InBF₄ (Pnma), (001) surface
functional: r2SCAN meta-GGA
ionization energy: 7.05 eV

LaTaO₄ (Cmc2₁)
functional: HSE06 hybrid DFT
volume: 13.7 Å³ per atom
experiment: volume = 13.61 Å³/atom (diffraction)

BiCu8Ga7O16 (P1), (111) surface
functional: r2SCAN meta-GGA
remark: may be polar
surface energy: 0.79 J/m²

RaAu₂Bi₄ (P4₂/mnm)
functional: r2SCAN+rVV10
shear modulus: 15 GPa
Young's modulus: 40 GPa